r²SCAN predicts that URh2Ge2 (uranium rhodium germanide) in I4/mmm, no. 139 (+1.6% axial strain in the [100] direction) has a magnetic moment per atom of 0.04 μ_B/atom.

TM predicts that the Nb-Mn-Ru-Ga compound NbMnRuGa in F-43m, no. 216 ((001) biaxial strain, ε = -3%) has a magnetic moment per atom of 0.23 μ_B/atom.

PBEsol+SOC gives orthorhombic MnCoSi in Pnma, no. 62 (+2% axial strain in the [010] direction) a magnetic moment per atom of 1.20 μ_B/atom.

EV93 gives Eu2Pt6Si (europium platinum silicide) in C2/m, no. 12 a magnetic moment per atom of 1.48 μ_B/atom.

TM gives the Co-Pd compound Co7Pd in P-6m2, no. 187 (+1% biaxial (10-10) strain at constant perpendicular cell length) a magnetic moment per atom of 1.51 μ_B/atom.

AM05 gives Cs2RuCl5Br in I4mm (+1.5% uniaxial strain along [100], other dimensions held) a magnetic moment per atom of 0.22 μ_B/atom.

PBEsol gives Ca2RuCuO6 (calcium ruthenium copper oxide) in R3, no. 146 (lattice parameters set to Ca2RuAgO6 values) a magnetic moment per atom of 0.10 μ_B/atom.

LDA (VWN) gives the Ti-Co compound TiCo in Pm-3m, no. 221 ((110) biaxial strain, ε = +1%) a magnetic moment per atom of 0.00 μ_B/atom.

r²SCAN gives C14H24N2NiO15P4 in C2/c (at 1 GPa) a magnetic moment per atom of 0.03 μ_B/atom.

HSE06 predicts that MnCr2SnSe6 (manganese chromium tin selenide) in R3, no. 146 has a magnetic moment per atom of 1.10 μ_B/atom.

LDA gives Mn2CoGe (manganese cobalt germanide) in F-43m, no. 216 a magnetic moment per atom of 0.75 μ_B/atom. In experiments on it, the saturation moment per atom is 0.7475 μB (polycrystal, 5 K, SQUID).

r²SCAN gives YMn2C2 (yttrium manganese carbide) in I4/mmm, no. 139 (remark: doubtful: it relaxed to a cell whose proportions differ from the given one's by over 8%) a magnetic moment per atom of 0.60 μ_B/atom.

optB88-vdW predicts that TiCu3 in Pm-3m has a magnetic moment per atom of 0.34 μ_B/atom.

r²SCAN predicts that Lu3TiO in Pm-3m (remark: doubtful: the run may have ended in a false, metastable or unconverged electronic or spin state) has a magnetic moment per atom of 0.00 μ_B/atom.

PBEsol predicts that Ba1 La1 Ni1 O6 Sb1 in Cm, no. 8 (P = 4 GPa) has a magnetic moment per atom of 0.20 μ_B/atom.

PBEsol predicts that MnSnGe (manganese tin germanide) in I4mm, no. 107 (spin spiral with a rotation angle of 90°) has a magnetic moment per atom of 0.00 μ_B/atom.

BEEF-vdW predicts that CrMn3Te8 (chromium manganese telluride) in R-3m, no. 166 has a magnetic moment per atom of 0.95 μ_B/atom.

HSEsol gives Ir2CoPdSi2 (iridium cobalt palladium silicide) in P3m1, no. 156 ((0001) biaxial strain, ε = -2%) a magnetic moment per atom of 0.32 μ_B/atom.

r2SCAN-L gives UPd2Si2 (uranium palladium silicide) in I4/mmm, no. 139 a magnetic moment per atom of 0.00 μ_B/atom.

HISS predicts that the Mn-Ni-Pt-Pd compound Mn2Ni4PtPd in Pmmm, no. 47 (+2.25% biaxial (001) strain at constant perpendicular cell length) has a magnetic moment per atom of 1.64 μ_B/atom.

MVS gives C1 Cr4 P1 Zn2 in P-3m1, no. 164 (remark: doubtful) a magnetic moment per atom of 0.63 μ_B/atom.

r²SCAN gives Mo2AuSe4 (molybdenum gold selenide) in Fd-3m, no. 227 (lattice parameters set to Cr2AuSe4 values) a magnetic moment per atom of 0.71 μ_B/atom.

HSE06 gives CoNi2Zn in P4/mmm a magnetic moment per atom of 0.72 μ_B/atom.

HSE06 gives NiVO4 in Imma (+1.2% biaxial strain in the (001) plane) a magnetic moment per atom of 0.17 μ_B/atom.

PBEsol+SOC gives Ce2SnO (cerium tin oxide) in P4/nmm, no. 129 a magnetic moment per atom of 0.39 μ_B/atom.

r²SCAN gives Re3 S6 Se2 V1 in P3m1, no. 156 a magnetic moment per atom of 0.28 μ_B/atom.

MS-B86bl predicts that the Ca-Co-Pt-Ga compound CaCoPt2Ga4 in R-3m, no. 166 has a magnetic moment per atom of 0.15 μ_B/atom.

r²SCAN predicts that ScFeSb in P63mc has a magnetic moment per atom of 0.63 μ_B/atom.

BEEF-vdW gives Cr3WTi2C6 (chromium tungsten titanium carbide) in C2/m, no. 12 (-4.5% axial strain in the [010] direction) a magnetic moment per atom of 0.35 μ_B/atom.

PBEsol predicts that Mg1 Mn1 O6 Te1 in P312, no. 149 (P = 8 GPa) (remark: not the ground state) has a magnetic moment per atom of 0.33 μ_B/atom.

LDA predicts that L12 Mn3Ge in Pm-3m has a magnetic moment per atom of 1.63 μ_B/atom. As measured, Mn3Ge (D0_22, I4/mmm) has a saturation moment per atom of 0.23 μB (298 K, composition Mn3.4Ge).

HSE06 gives Hf3VRh4 in I4/mmm a magnetic moment per atom of 0.36 μ_B/atom.